First-principles data

crystal & space group & system & method & remark & result & observed \\
\hline
WFe2Ni & P4/mmm & - & r2SCAN & - & net magnetic moment μ 0.51 μ_B/atom & - \\
orthorhombic CaMgSn$_2$O$_6$ & Imm2 & - & PBEsol & - & mean electronic dielectric constant ε$_∞$ 4.329; directionally averaged long-wavelength refractive index 2.080 & - \\
2H-gallium monophosphide & - & -1.5% biaxial strain in the (11-20) plane & GW (G0W0 from HSE06) & - & calculated minimum direct band gap 2.399 eV & GaP (P63mc): band gap = 2.19 eV (nanostructure, film, 10 K, photoluminescence excitation) \\
orthorhombic Y$_2$NiZnSi$_2$ & Pmm2 & - & HSE06 & - & calculated band-gap energy 0.00 eV & - \\
tetragonal SrAgSCl & P4/nmm & +1.2% uniaxial strain along [001] & r2SCAN+D3(BJ)-ATM & - & atomic volume 22.8 Å^3/atom & - \\
trigonal Au$_2$In$_2$Sb & P$\bar{3}$m1 & -3% uniaxial strain along [11-20] & PBEsol & doubtful: the k-mesh, or the interpolation on it, may be too coarse & uniaxial stress σ (positive in tension) -0.261 GPa & - \\
orthorhombic NbW$_2$Mo$_9$ & Immm & -1.5% biaxial strain in the (010) plane & PET-OMat-S (machine-learned potential) & - & min. optical phonon freq. at Γ (imag. as negative) 130.5 cm^-1 & - \\
orthorhombic Mg$_2$SbAsO$_6$ & Cmcm & - & r2SCAN+D4 & - & CBM effective mass 0.84 mₑ & - \\